Computed values

r2SCAN run on Mo2FeB2 [#55] finished: energy of formation = -0.42 eV per atom
HSE06 run on KAgO2 [C2/m] finished: computed band gap = 2.45 eV
PBEsol+DMFT at 600 K with a fixed double counting, paramagnetic run on Co3Ni2Rh [#12], double counting: fixed, kelvin: 600 finished: paramagnet's gap by DMFT = 0.0 eV, mass enhancement by DMFT = 2.1, electronic heat capacity coefficient γ by DMFT, per formula unit = 83.1 mJ/(mol K²), paramagnet's largest lasting local moment along one axis by DMFT = 0.9 μB, largest instantaneous local moment along one axis by DMFT = 1.68 μB
r²SCAN+U run on Co2Si5O12 [#16] finished: energy of formation = -2.68 eV per atom
r²SCAN+U run on Ba3W2Mo2O12 [#115] finished: energy of formation = -2.62 eV per atom
r2SCAN run on Cd2SnBi3 [#44] finished: energy of formation = 0.09 eV per atom
r²SCAN+U run on Mo2O3 [Ia-3] finished: largest atomic moment = 1.77 μB, magnetisation = 0.00 T
r²SCAN+rVV10 run on Ca2Si [Fm-3m] finished: energy of formation = -0.54 eV per atom [experiment: Ca2Si (Pnma): formation enthalpy = -168 kJ/mol (powder, 298 K, Knudsen effusion mass spectrometry and microbalance)]